r²SCAN+rVV10 gives BaRuPtO$_{6}$ (space group P312) (remark: doubtful: it includes the strain energy of another functional's geometry) a ΔE$_{f}$ of -1.43 eV atom⁻¹.
DFT (r2SCAN) predicts that SrCuInSe$_{3}$ (space group Cmcm) has a ΔE$_{f}$ of -1.07 eV atom⁻¹.
PBEsol+D3 predicts that In$_{5}$SnSb$_{3}$Te (space group P1) (remark: doubtful: it includes the strain energy of another functional's geometry) has a ΔE$_{f}$ of -0.09 eV atom⁻¹.
MACE-MPA-0 (machine-learned potential) predicts that TiRu$_{2}$Ni$_{2}$Al$_{3}$ (space group Amm2) has a ΔE$_{f}$ of -0.68 eV atom⁻¹.
hybrid DFT (HSE06) gives SrMgZn$_{2}$F$_{8}$ (space group Cmmm) a ΔE$_{f}$ of -3.13 eV atom⁻¹.
DFT (PBEsol) gives ZrTi$_{5}$Sn$_{2}$ (space group Pmm2) a ΔE$_{f}$ of -0.32 eV atom⁻¹.
DFT (PBEsol) predicts that Nb2CuCS2 (space group P3m1) has a ΔE$_{f}$ of -0.82 eV atom⁻¹.
PET-OMat-S (machine-learned potential) predicts that Ir2PtAl2Co (space group I4/mmm) has a ΔE$_{f}$ of -0.59 eV atom⁻¹.
mBEEF gives Hf$_{2}$CuGa (space group Fm$\bar{3}$m) (remark: doubtful: it includes the strain energy of another functional's geometry) a ΔE$_{f}$ of -0.33 eV atom⁻¹.
rVV10 predicts that Sc$_{2}$Sb$_{2}$SeS$_{5}$ (space group Pm) has a ΔE$_{f}$ of -1.16 eV atom⁻¹.
DFT (r2SCAN) predicts that MgHg$_{2}$Se$_{3}$ (space group Imm2) has a ΔE$_{f}$ of -0.65 eV atom⁻¹.
DFT (r2SCAN) gives Ba2SnBi2 (space group C2/m) a ΔE$_{f}$ of -0.84 eV atom⁻¹.
r²SCAN+SOC gives Hf$_{4}$TaN$_{4}$ (space group I4/m) (remark: doubtful: it includes the strain energy of another functional's geometry) a ΔE$_{f}$ of -1.63 eV atom⁻¹.
DFT-LDA predicts that Sc$_{4}$IrCu$_{2}$Al (space group R$\bar{3}$m) (remark: doubtful: it includes the strain energy of another functional's geometry) has a ΔE$_{f}$ of -0.53 eV atom⁻¹.
hybrid DFT (HSE06) gives MoCu (space group P4/mmm) (remark: doubtful: it includes the strain energy of another functional's geometry) a ΔE$_{f}$ of 0.36 eV atom⁻¹.
hybrid DFT (HSE06) gives Ni$_{3}$Cu$_{2}$Ga (space group Cmmm) (remark: doubtful: it includes the strain energy of another functional's geometry) a ΔE$_{f}$ of -0.12 eV atom⁻¹.
rev-vdW-DF2 gives Al$_{3}$BAs$_{4}$ (space group Cm) a ΔE$_{f}$ of -0.25 eV atom⁻¹.
rVV10 gives a 2D slab of CdSbI (space group P2$_{1}$/m) (1L) a ΔE$_{f}$ of -0.37 eV atom⁻¹.
hybrid DFT (HSE06) gives NbTaMo$_{7}$ (space group Fmm2) a ΔE$_{f}$ of -0.09 eV atom⁻¹.
r²SCAN+D3(BJ)-ATM+SOC predicts that RhTeS$_{2}$ (space group R$\bar{3}$m) (remark: doubtful: it includes the strain energy of another functional's geometry) has a ΔE$_{f}$ of -0.42 eV atom⁻¹.
DFT (r2SCAN) gives W2Mo2RuRhCo10 (space group Imm2) (remark: doubtful: it includes the strain energy of another functional's geometry) a ΔE$_{f}$ of 0.07 eV atom⁻¹.
r²SCAN+D3(BJ) gives a sheet of Ta2CrS6 (space group C2/m) (1 layer) a ΔE$_{f}$ of -1.11 eV atom⁻¹.
DFT (r2SCAN) gives Co$_{4}$Sb$_{4}$Te$_{3}$S (space group P1) a ΔE$_{f}$ of -0.21 eV atom⁻¹.
DFT-LDA gives Sr$_{2}$HfZrO$_{6}$ (space group P4/m) a ΔE$_{f}$ of -3.72 eV atom⁻¹.
DFT (PBEsol) predicts that Ga4B2As5Sb (space group P3m1) has a ΔE$_{f}$ of 0.04 eV atom⁻¹.
rVV10 predicts that Ti$_{2}$PS$_{2}$ (space group R$\bar{3}$m) has a ΔE$_{f}$ of -1.28 eV atom⁻¹.
DFT (PBEsol) predicts that SrPdIn (space group Pnma) has a ΔE$_{f}$ of -0.65 eV atom⁻¹.
DFT-LDA gives a 2D slab of InGaSe$_{2}$ (space group Imm2) (1L) (remark: doubtful: it includes the strain energy of another functional's geometry) a ΔE$_{f}$ of -0.47 eV atom⁻¹.
revTPSS gives CuInSnTe$_{2}$Se$_{2}$ (space group P1) (remark: doubtful: it includes the strain energy of another functional's geometry) a ΔE$_{f}$ of -0.25 eV atom⁻¹.
DFT (PBEsol) predicts that Ge$_{2}$Mg$_{2}$S$_{3}$Te (space group Cm) has a ΔE$_{f}$ of -0.73 eV atom⁻¹.
hybrid DFT (HSE06) gives NaYSSe (space group R3m) a ΔE$_{f}$ of -2.00 eV atom⁻¹.
OFR2 gives A15 triniobium aluminide a ΔE$_{f}$ of -0.21 eV atom⁻¹. Measurements on it find a formation enthalpy of -77 kJ/mol (powder, 298 K, Knudsen effusion vapour pressure).